{"compound": "Pt7Pd", "space_group": "Fm-3m", "system": "at 3 GPa", "method": "DFT (PBEsol)", "average volume per atom [Å³ per atom]": 14.7}
{"compound": "La6SbPO6", "space_group": "Cm", "method": "MACE-MPA-0 (machine-learned potential)", "average volume per atom [Å³ per atom]": 21.5}
{"compound": "RbTmSe2", "space_group": "R-3m", "method": "DFT (PBEsol)", "average volume per atom [Å³ per atom]": 29.4}
{"compound": "FeCo4Ni2", "space_group": "R3m", "system": "-1.5% biaxial strain in the (0001) plane", "method": "SevenNet-0 (machine-learned potential)", "average volume per atom [Å³ per atom]": 10.2}
{"compound": "Hg5Se4Te", "space_group": "R3m", "method": "SevenNet-0 (machine-learned potential)", "average volume per atom [Å³ per atom]": 32.0}
{"compound": "ZnSnSSe", "space_group": "P63mc", "system": "-0.5% biaxial strain in the (0001) plane", "method": "r2SCAN+rVV10", "average volume per atom [Å³ per atom]": 26.0}
{"compound": "rock-salt RbF", "space_group": "Fm-3m", "method": "DFT (PBEsol)", "average volume per atom [Å³ per atom]": 22.1, "experiment": "volume = 22.43 Å³/atom (diffraction)"}
{"compound": "Mg4SSe2Te", "space_group": "Aem2", "method": "BLYP", "average volume per atom [Å³ per atom]": 28.4}
{"compound": "Li2InGaSe4", "space_group": "I-42m", "method": "DFT (PBEsol)", "average volume per atom [Å³ per atom]": 23.3}
{"compound": "Cs2H2SSe", "space_group": "P1", "method": "DFT (r2SCAN)", "average volume per atom [Å³ per atom]": 32.5}
{"compound": "Au4Ag2Cd3", "space_group": "C2/m", "method": "MACE-MPA-0 (machine-learned potential)", "average volume per atom [Å³ per atom]": 19.4}
{"compound": "CrNi2Al", "space_group": "Pm-3m", "method": "MACE-MPA-0 (machine-learned potential)", "remark": "not the ground state", "average volume per atom [Å³ per atom]": 12.2}
{"compound": "Mg3Hg4STe6", "space_group": "R3m", "method": "DFT (PBEsol)", "average volume per atom [Å³ per atom]": 32.5}
{"compound": "RuFeCu4", "space_group": "Pmmm", "method": "DFT (PBEsol)", "average volume per atom [Å³ per atom]": 11.8}
{"compound": "CZTS", "space_group": "C2", "method": "DFT (LDA)", "average volume per atom [Å³ per atom]": 19.2, "experiment": "Cu2ZnSnS4 (I-4): volume = 20.02 Å³/atom (293 K, diffraction)"}
{"compound": "BeGa2Te4", "space_group": "I-4", "system": "-1% biaxial strain in the (001) plane", "method": "hybrid DFT (HSE06)", "average volume per atom [Å³ per atom]": 28.3}
{"compound": "TaNbSi2P2", "space_group": "Pm", "method": "DFT (r2SCAN)", "remark": "doubtful: the cell's symmetry or starting geometry may have kept it from a lower structure", "average volume per atom [Å³ per atom]": 16.6}
{"compound": "InBi2S4", "space_group": "Pbam", "method": "MACE-MPA-0 (machine-learned potential)", "remark": "doubtful: it relaxed to a cell whose proportions differ from the given one's by over 8%", "average volume per atom [Å³ per atom]": 26.8}
{"compound": "Ba4Pd4Li3CdZn4", "space_group": "R3m", "method": "hybrid DFT (HSE06)", "average volume per atom [Å³ per atom]": 25.6}
{"compound": "4H-silver", "space_group": "P63/mmc", "system": "-2% uniaxial strain along [11-20]", "method": "MEAM (force field)", "average volume per atom [Å³ per atom]": 16.8, "experiment": "unstrained Ag (P63/mmc): volume = 18.04 Å³/atom (diffraction)"}
{"compound": "Cr4Ru", "space_group": "I4/m", "system": "-2% biaxial strain in the (100) plane", "method": "MACE-MPA-0 (machine-learned potential)", "average volume per atom [Å³ per atom]": 11.9}
{"compound": "MgHg5S2Te4", "space_group": "P3m1", "system": "+1.2% biaxial strain in the (0001) plane", "method": "PBEsol+D3", "average volume per atom [Å³ per atom]": 29.8}
{"compound": "Eu2InBi5", "space_group": "I4/mmm", "method": "DFT (PBEsol)", "remark": "not the ground state", "average volume per atom [Å³ per atom]": 29.1}
{"compound": "Cs2NaVI6", "space_group": "P-3m1", "method": "DFT (PBEsol)", "average volume per atom [Å³ per atom]": 41.1}
{"compound": "FePb2SeTe2", "space_group": "C2/m", "method": "DFT (PBEsol)", "remark": "doubtful: the cells may differ in a second way, such as a distortion that only some of them made, so their differences needn't come from the stated change", "average volume per atom [Å³ per atom]": 27.8}
{"compound": "FePbGe", "space_group": "P42/mcm", "method": "DFT (PBEsol)", "average volume per atom [Å³ per atom]": 17.5}
{"compound": "LiCuAg2Cl4", "space_group": "Amm2", "method": "PET-OMat-S+D3(BJ) (machine-learned potential)", "average volume per atom [Å³ per atom]": 22.3}
{"compound": "SnCl3F3Si", "space_group": "C2/m", "method": "rVV10", "average volume per atom [Å³ per atom]": 23.2}
{"compound": "Ba2ScRuO6", "space_group": "Fm-3m", "method": "MACE-MPA-0 (machine-learned potential)", "remark": "not the ground state", "average volume per atom [Å³ per atom]": 13.9}
{"compound": "bcc lead", "method": "MACE-MPA-0 (machine-learned potential)", "average volume per atom [Å³ per atom]": 31.5, "experiment": "Pb (Fm-3m): volume = 30.32 Å³/atom (diffraction)"}
{"compound": "C13H6F3I2N", "space_group": "P212121", "system": "at 6 GPa", "method": "HSE06+D3", "average volume per atom [Å³ per atom]": 10.8, "experiment": "C13H6F3I2N (P212121) at ambient pressure: volume = 13.91 Å³/atom (120 K, diffraction)"}
{"compound": "Mg2HfSbO6", "space_group": "R3", "method": "DFT (PBEsol)", "average volume per atom [Å³ per atom]": 11.5}